Computed values

Within PBEsol, InNbO2S2 (space group P2_1, no. 4) is found to have a transverse sound velocity v_t of the polycrystalline aggregate of 2.661 km s⁻¹ and a Debye temperature from elastic constants of 352.1 K.

Within HSE06, SnSiO4 (space group P-6m2, no. 187) (at the lattice parameters of GeSiO4) is found to have a theoretical minimum direct band gap of 6.068 eV.

Within PBE0@PBE, InGaO3 (space group R32, no. 155) is found to have a theoretical minimum direct band gap of 3.726 eV. Measurements on InGaO3 (β-Ga2O3 type, C2/m) find a band gap of 3.3 eV (approximate).

PtPdGeSi (space group Pmc2_1, no. 26) was studied in PBE, where its average volume per atom equals 16.0 A^3/atom.

Within SevenNet-l3i5 (machine-learned potential), Ti3Hf3C4Si2 (space group P3m1, no. 156) is found to have a lowest q = 0 optical phonon frequency ν_opt (minus sign if imaginary) of 52.62 cm-1.

Within PBE, Y3CrC7 (space group Cmcm, no. 63) is found to have a largest atomic spin magnetic moment of 0.000 Bohr magnetons.

InGa2AlP4 (space group Cm, no. 8) (under biaxial strain of -1% in the (010) plane) was studied in PBE, where its average volume per atom equals 21.8 A^3/atom.

PtPdNi2Ge4 (space group Pm) (-3% uniaxial strain along [001]) was studied in MACE-MPA-0 (machine-learned potential), where its E(ε) − E(0) equals 3.783 meV/atom and its uniaxial stress (+ tensile, − compressive) equals -2.590 GPa.

Within PBE, gamma′-Fe4C (space group Pm-3m) is found to have an average volume per atom of 10.8 A^3/atom.

Co3NiSi8 (space group Cmmm, no. 65) (under biaxial strain of -1.6% in the (001) plane) was studied in PBEsol, where its longest center-to-vertex distance in the Ni coordination polyhedron equals 2.316 Å and its (001) out-of-plane strain equals 1.248 %.

Within PBE, Hg5Se2Te3 (space group Cm, no. 8) (at the lattice parameters of Cd5Se2Te3) is found to have a mean distance to the closest neighbouring atom of 2.746 Å and a mean distance between the mercury site and the 4 closest atoms of 2.795 Å.

Within PBE+D3(BJ), TaSbMo2O11 (space group R3m) (remark: doubtful) is found to have a theoretical VBM–CBM gap of 2.87 eV.

TiTaO4 (space group Pnc2, no. 30) was studied in PBE (remark: doubtful: it includes the strain energy of another functional's geometry), where its heat of formation equals -2.98 eV atom⁻¹.

A sheet of ZnH2O2 was studied in HSE06@PBE, where its E_vac − E_CBM equals 1.39 eV.

WMoSSe3 (space group P3m1, no. 156) (uniaxial strain ∥ [11-20]: +2%) was studied in PBE+D3(BJ), where its average volume per atom equals 19.4 A^3/atom.

Within PBE+U, Ba2LaFe3O7 (space group Fmmm, no. 69) is found to have a largest atomic spin magnetic moment of 4.150 Bohr magnetons.

Within PBEsol, Ru2Co3Ni3 (space group P4mm, no. 99) is found to have a magnetic moment per atom of 0.61 μB per atom.

lanthanum gallate (space group Imma, no. 74) (under biaxial strain of +0.75% in the (010) plane) was studied in r²SCAN+D4, where its theoretical VBM–CBM gap equals 4.15 eV. When unstrained LaGaO3 (Pnma) is measured, the band gap is 4.4 eV.

Within optB86b-vdW, PtNi3Ge4 (space group Pm, no. 6) is found to have an average DOS within approximately ±0.2 eV of the Fermi level of 0.313 states/eV per atom.

CdVGeO5 (space group C2/c, no. 15) was studied in r2SCAN, where its largest atomic spin magnetic moment equals 1.020 Bohr magnetons.

Nb2W2Mo (space group I4/mmm, no. 139) was studied in PBE, where its theoretical VBM–CBM gap equals 0.00 eV.

Si4CGe3 (space group Amm2, no. 38) (uniaxial strain ∥ [010]: +1.6%) was studied in PBEsol, where its longest center-to-vertex distance in the Si coordination polyhedron equals 2.312 Å and its average transverse strain equals -0.441 %.

ZrSi3C2Ge2 (space group P3m1, no. 156) was studied in PBE, where its average DOS within approximately ±0.2 eV of the Fermi level equals 0.363 states/eV per atom.

fluorite-type purple plague (uniaxial strain ∥ [111]: +1%) was studied in r2SCAN (remark: without LO-TO splitting), where its highest phonon wavenumber at q = 0 (without LO–TO splitting) equals 262 cm-1.